First-principles data

orthorhombic W<sub>2</sub>Pd<sub>2</sub>AgAu (space group Imma), 4 GPa | DFT-r2SCAN | D(E) averaged from about 0.4 eV below to about 0.4 eV above E<sub>F</sub> 0.422 states/eV per atom
S2I (space group C2/m) | PBEsol+D3 | formation energy -0.16 eV per atom
orthorhombic VNb<sub>2</sub>WSe<sub>8</sub> (space group Pmm2) | HSE06+D3(BJ) | theoretical bandgap energy 0.00 eV
rhombohedral LiLa<sub>2</sub>FeO<sub>6</sub> (space group R-3), +0.75% uniaxial strain parallel to [0001] | mBJ (remark: not the ground state) | net spin moment 0.30 μB per atom
AgSbS2 (space group Pnma), +1% biaxial strain in the (010) plane, other dimensions held | DFT-PBEsol (remark: doubtful) | effective mass of electrons 0.33 mₑ
triclinic Pb<sub>2</sub>Cd<sub>2</sub>SnSe<sub>5</sub> (space group P-1), 3 GPa | DFT-HSE06 | theoretical lowest direct band-gap energy E<sub>dir</sub> 1.343 eV
rhombohedral Ga<sub>3</sub>Al<sub>2</sub>N<sub>4</sub>P (space group R3m), +1.2% uniaxial strain parallel to [0001] | PET-OMAD-S (machine-learned potential) | atomic volume 12.5 Å^3/atom
trigonal PdCo<sub>6</sub>Sn<sub>4</sub> (space group P3m1) | DFT-r2SCAN (remark: doubtful: it includes the strain energy of another functional's geometry) | formation energy 0.11 eV per atom
W3Sn (space group Pm-3n) | PET-MAD-S 1.6 (machine-learned potential) | atomic volume 16.7 Å^3/atom
monoclinic C<sub>18</sub>H<sub>16</sub>S<sub>2</sub> (space group P2<sub>1</sub>/c), 4.5 GPa | rVV10 | atomic volume 8.2 Å^3/atom; vs observed: C18H16S2 (P21/c) at ambient pressure: volume = 10.58 Å³/atom (300 K, diffraction)
monoclinic Ni<sub>3</sub>PdTe<sub>8</sub> (space group C2/m) | DFT-r2SCAN | D(E) averaged from about 0.4 eV below to about 0.4 eV above E<sub>F</sub> 0.491 states/eV per atom
trigonal Hg<sub>3</sub>Zn<sub>3</sub>S<sub>2</sub>Se<sub>4</sub> (space group P3m1) | DFT-PBEsol | formation energy -0.41 eV per atom
orthorhombic CdHgSSe (space group Ima2) | PBEsol+D3 (remark: doubtful: it includes the strain energy of another functional's geometry) | formation energy -0.39 eV per atom
tetragonal Ag<sub>5</sub>FCl<sub>4</sub> (space group I4/mmm), (001)-plane biaxial strain: +2.4% | GFN1-xTB (tight binding) | atomic volume 22.6 Å^3/atom
K2NiF4-type Ba<sub>2</sub>ZrO<sub>4</sub>, +3% shear, axes [001] and [100] | DFT-HSE06 | theoretical lowest direct band-gap energy E<sub>dir</sub> 4.803 eV | E<sub>strained</sub> − E<sub>unstrained</sub> 2.273 meV atom⁻¹ | shear stress σ<sub>s</sub> 1.441 GPa
cubic UAuCu<sub>4</sub> (space group F-43m) | DFT-HSE06 (remark: not the ground state) | D(E) averaged from about 0.2 eV below to about 0.2 eV above E<sub>F</sub> 1.097 states/eV per atom | DOS spin polarization near E<sub>F</sub> 61.26 %
orthorhombic MoCu (space group Pmma) | DFT-PBEsol | atomic volume 13.4 Å^3/atom
cubic ordered Sr<sub>0.25</sub>Ca<sub>0.75</sub>Po (space group Pm-3m) | PET-MAD-S 1.6 (machine-learned potential) | atomic volume 35.9 Å^3/atom
kesterite copper zinc tin selenide, +1.5% shear, axes [100] and [001] | BLYP+D3 | E<sub>strained</sub> − E<sub>unstrained</sub> 0.572 meV atom⁻¹ | shear stress σ<sub>s</sub> 0.510 GPa
C6H8N2O2 (space group P21/c), at 6 GPa | DD-PBE0 | theoretical lowest direct band-gap energy E<sub>dir</sub> 3.983 eV
KScNb2O6 (space group I-42m) | DFT-r2SCAN | density 5.004 g/cc | ⟨d<sub>NN</sub>⟩ 2.108 Å | lattice constant a 5.512 Å | cell parameter along the c axis 7.992 Å | avg. NN distance at the Sc site (12 neighbors) 2.783 Å
BaSrRhGe (space group R3m), -3% biaxial strain in the (0001) plane, other dimensions held | PET-OMat-S (machine-learned potential) | E<sub>strained</sub> − E<sub>unstrained</sub> 14.69 meV atom⁻¹ | average in-plane normal stress (+ tensile, − compressive) -2.485 GPa
tetragonal Pb<sub>3</sub>ZnS<sub>4</sub> (space group P4/mmm) | PET-MAD-S 1.6 (machine-learned potential) (remark: without LO-TO splitting) | ω<sub>max</sub>(Γ) 325 cm-1
cubic LiLuPdGe (space group F-43m) | DFT-PBEsol | directionally averaged hole effective mass (harmonic mean) 0.223 mₑ | Voigt–Reuss–Hill shear modulus 45.33 GPa | modulus of elasticity (Hill average) 118.6 GPa | second-order elastic constant C<sub>11</sub> 136.0 GPa | second-order elastic constant C<sub>12</sub> 86.72 GPa
cubic cobalt phosphoselenide (space group P2<sub>1</sub>3) | DFT-PBEsol | Poisson's ratio ν<sub>H</sub> in the Hill approximation 0.200 | polycrystalline longitudinal sound velocity 6.932 km/s | S-wave velocity of the polycrystalline material 4.246 km/s | Debye temperature (elastic) 578.6 K
rhombohedral Ag<sub>2</sub>MoBr<sub>6</sub> (space group R-3) | r2SCAN+rVV10 | formation energy -0.76 eV per atom
tetragonal SrMg<sub>4</sub>Ge<sub>3</sub> (space group P4/mmm) | SevenNet-0 (machine-learned potential) | atomic volume 23.0 Å^3/atom
cubic hafnium oxysulfide (space group P2<sub>1</sub>3), -3% uniaxial strain parallel to [001] | DFT-PBEsol (remark: without LO-TO splitting) | ω<sub>max</sub>(Γ) 612 cm-1
BeCd3SeTe3 (space group Cm) | DFT-HSE06 | lattice constant a 16.17 Å | unit-cell edge length b 4.392 Å | cell parameter along the c axis 7.637 Å | density 5.564 g/cc | ⟨d<sub>NN</sub>⟩ 2.575 Å | β (conventional cell) 117.2 degrees
delafossite silver aluminum oxide (space group R-3m), +1.5% uniaxial strain parallel to [11-20] | DFT (LDA) | effective mass of electrons 0.51 mₑ
C9H11ClN2O (space group P-1), at 1.5 GPa | HSE06+D3 | maximum distance from O to its first-shell neighbors 0.980 Å | change in cell volume -9.153 %
trigonal SrCaAu<sub>2</sub>Sn<sub>2</sub> (space group P-3m1) | OFR2 | D(E) averaged from about 0.2 eV below to about 0.2 eV above E<sub>F</sub> 0.329 states/eV per atom